DFT results

Q: What does GGA-PBEsol give for cubic BaCdFeH₆ [No. 216]?
A: The density is 5.420 g/cc, the nearest-neighbor distance averaged over all atoms is 1.808 angstrom, the unit-cell parameter a is 7.255 angstrom and the avg. NN distance at the Cd site (12 neighbors) is 2.575 angstrom.

Task: estimate the GGA-PBEsol result for cubic perovskite KPbCl₃.
Answer: density 3.346 g/cc, nearest-neighbor distance averaged over all atoms 3.028 angstrom, unit-cell parameter a 5.594 angstrom and avg. NN distance at the Pb site (6 neighbors) 2.797 angstrom

Q: What does LDA give for hexagonal EuCuP [No. 194]?
A: The density is 7.622 g/cc, the nearest-neighbor distance averaged over all atoms is 2.529 angstrom, the unit-cell parameter a is 3.952 angstrom, the lattice parameter c is 7.941 angstrom and the avg. NN distance at the Eu site (12 neighbors) is 3.024 angstrom.
When EuCuP (P63/mmc) is measured, a = 4.123, c = 8.2 Å.

Task: estimate the GGA-PBEsol result for orthorhombic ordered SnS₀.₇₅Se₀.₂₅ [No. 65].
Answer: density 5.555 g/cc, nearest-neighbor distance averaged over all atoms 2.876 angstrom, unit-cell parameter a 8.191 angstrom, b-axis length 11.58 angstrom, lattice parameter c 4.096 angstrom and avg. NN distance at the Sn site (6 neighbors) 2.896 angstrom

Task: estimate the GGA-PBEsol result for rock-salt indium arsenide.
Answer: density 7.009 g/cc, nearest-neighbor distance averaged over all atoms 2.822 angstrom, unit-cell parameter a 5.644 angstrom and avg. NN distance at the In site (6 neighbors) 2.822 angstrom
As measured, InAs (F-43m) has a density of 5.66 g/cm³ (300 K).

Q: What does GGA-PBE give for orthorhombic dicobalt germanide [No. 62]?
A: The density is 9.079 g/cc, the nearest-neighbor distance averaged over all atoms is 2.374 angstrom, the unit-cell parameter a is 5.038 angstrom, the b-axis length is 3.835 angstrom, the lattice parameter c is 7.214 angstrom and the avg. NN distance at the Co site (13 neighbors) is 2.593 angstrom.
Experiment gives it a = 5.02, b = 3.82, c = 7.26 Å (orthorhombic Co2Si-type, XRD, on the paper's own axes). Experiment gives Co2Ge (hexagonal, P63/mmc) a density of 8.91 g/cm³.

Task: estimate the PBE+D3(BJ) result for hexagonal WVAs₂Cl₂ [No. 187].
Answer: density 7.263 g/cc, nearest-neighbor distance averaged over all atoms 2.547 angstrom, unit-cell parameter a 2.970 angstrom, lattice parameter c 13.64 angstrom and avg. NN distance at the V site (6 neighbors) 2.568 angstrom

Q: What does PBE+D3(BJ) give for monoclinic As₂P₅Br₃ [No. 8]?
A: The density is 4.077 g/cc, the nearest-neighbor distance averaged over all atoms is 2.436 angstrom, the unit-cell parameter a is 11.18 angstrom, the b-axis length is 3.473 angstrom, the lattice parameter c is 11.72 angstrom and the conventional unit-cell parameter β is 102.8 deg.

Q: What does GGA-PBEsol give for monoclinic HfVO₄ [No. 8]?
A: The density is 6.273 g/cc, the nearest-neighbor distance averaged over all atoms is 1.872 angstrom, the unit-cell parameter a is 12.72 angstrom, the b-axis length is 3.854 angstrom, the lattice parameter c is 6.614 angstrom and the conventional unit-cell parameter β is 106.6 deg.

Task: estimate the PBE+D3(BJ) result for monoclinic InTaSe₄ [No. 10].
Answer: density 7.025 g/cc, nearest-neighbor distance averaged over all atoms 2.617 angstrom, unit-cell parameter a 5.875 angstrom, b-axis length 3.651 angstrom, lattice parameter c 6.740 angstrom and conventional unit-cell parameter β 90.56 deg

Q: What does LDA give for tetragonal In₃P₂As [No. 119]?
A: The density is 5.189 g/cc, the nearest-neighbor distance averaged over all atoms is 2.545 angstrom, the unit-cell parameter a is 4.173 angstrom, the lattice parameter c is 17.69 angstrom and the avg. NN distance at the In site (4 neighbors) is 2.555 angstrom.

Q: What does GGA-PBEsol give for Al4PAs2Sb [Cm]?
A: The density is 3.601 g/cc, the nearest-neighbor distance averaged over all atoms is 2.437 angstrom, the unit-cell parameter a is 13.46 angstrom, the b-axis length is 4.062 angstrom, the lattice parameter c is 7.031 angstrom and the conventional unit-cell parameter β is 100.0 deg.